First-principles data

MgFe2O4 in Imma by BEEF-vdW -> local spin moment on Fe 3.60 μ_B; vs expt.: MgFe2O4 (spinel, Fd-3m): ordered moment = 2.48 μB (for Fe, Fe3+ on octahedral B site, 14 mol% Mg on A sites, neutron diffraction)
InSmBa2Te5 in Cmc21, orthorhombic by r2SCAN+rVV10 -> a 4.571 Å, cell length b 20.313 Å, cell length c 14.190 Å; vs expt.: a = 4.535, b = 20.151, c = 14.086 Å (153 K, diffraction, on the paper's own axes)
dimagnesium plumbide in Fm-3m, cubic by PET-OMATPES (a learned potential that was trained on r2SCAN), at its own relaxed structure and not DFT's -> V/N 26.6 Å³/atom; vs expt.: volume = 26.38 Å³/atom (293 K, diffraction)
vacancy-ordered double perovskite rubidium hexabromostannate(IV) in Fm-3m, cubic by DFT-PBEsol -> a 10.641 Å; vs expt.: a = 10.678 Å (powder X-ray diffraction)
trimolybdenum heptaantimonide in Im-3m, cubic by optB86b-vdW -> a 9.616 Å; vs expt.: a = 9.569 Å (cubic Ir3Ge7-type, 300 K, powder X-ray diffraction)
lutetium nickel borocarbide in I4/mmm, tetragonal by DFT-PBE -> second-order elastic constant C33 310 GPa, second-order elastic constant C44 56.3 GPa, second-order elastic constant C66 140 GPa; vs expt.: C33 = 306.8 GPa (77 K, ultrasonic phase method), C44 = 59.7 GPa (77 K, ultrasonic phase method), C66 = 157.1 GPa (77 K, ultrasonic phase method)
barium zinc tungstate in Fm-3m, cubic by BEEF-vdW -> a 8.229 Å; vs expt.: a = 8.118 Å (powder XRD)
CdTm2S4 thiospinel by vdW-DF3-opt2 (remark: 4f levels left out) -> computed bandgap 1.07 eV; vs expt.: optical gap = 2.4 eV (spinel, approximate, optical absorption)
anhydrous lithium hydroxide in P4/nmm, tetragonal by vdW-DF-cx -> enthalpy of formation -1.56 eV atom⁻¹; vs expt.: formation enthalpy = -1.6753 eV/atom (298.15 K)
cerium(III) vanadate in I41/amd, tetragonal by MS2 -> second-order elastic constant C33 262 GPa, second-order elastic constant C44 38.8 GPa, second-order elastic constant C66 9.3 GPa
ZnCr2O4 in Fd-3m by r2SCAN+D3 -> a 8.294 Å; vs expt.: a = 8.33 Å (H1_1 (spinel type), diffraction)
distorted inverse spinel lithium copper vanadate by DFT-PBEsol -> local spin moment on Cu 0.56 μ_B; vs expt.: ordered moment = 0.31 μB (for Cu, by neutron diffraction, on a single crystal)
YSAG (yttrium scandium aluminium garnet) by r2SCAN+rVV10 -> E_coh 7.11 eV atom⁻¹
antifluorite Rb2O in Fm-3m by DFT-PBEsol -> a 6.692 Å; vs expt.: a = 6.74 Å (fluorite, X-ray diffraction)
CeRu4P12 in Im-3 by revPBE+D3 -> local spin moment on Ce 0.00 μ_B
B2 ZrCo in Pm-3m by PBE0 -> enthalpy of formation -0.46 eV atom⁻¹; vs expt.: formation enthalpy = -71.6 kJ/mol (298 K, direct synthesis calorimetry)